When a (110) slab of Cu2CdSiTeS3 (Pmn21) is calculated with DFT-r2SCAN, the ionization potential (IP) is 5.0 eV.
We ran HISS on kesterite AgCuZnSnSe4 and found that its calculated electronic band gap at the HISS level is 1.15 eV and its calculated excess of the smallest direct bandgap over the fundamental bandgap at the HISS level is 0.00 eV. Experiment gives AgCuZnSnSe4 (alloy, I-4) a band gap of 1.12 eV (film).
We ran DFT-r2SCAN on Co4Pd3 (I4/mmm) and found that its volume per atom is 13 Å3/atom.
We ran AMSET (on r2SCAN's bands) on Rb2GeS3 (C2/m) and found that its electron mobility in the cell is 3.7 cm2/V·s and its hole mobility μp in the solar cell is 0.9 cm2/V·s.
When Hf4Fe4Ge7 (I4/mmm) is calculated with r2SCAN with spin-orbit coupling in second variation, the magnetocrystalline anisotropy constant K (r2SCAN) is 2.455 MJ/m³, the magnetic anisotropy energy (MAE) per magnetic atom calculated with the r²SCAN functional is 0.882 meV and the orbital moment mL of the most magnetic atom calculated with r²SCAN is 0.087 μB.
When Y(NO3)3 (P21/c) is calculated with DFT-r2SCAN, the E_form is -1.0 eV atom⁻¹.
When TaAu4 (I4/mmm) is calculated with DFT-PBEsol, the theoretical density is 18.92 g/cm3, the energy relative to competing phases is -4 meV atom⁻¹ and the total density of states (TDOS) at EF is 0.43 per eV per atom.
We ran r2SCAN+rVV10 on TeSe (P1) and found that its K0 is 23 GPa.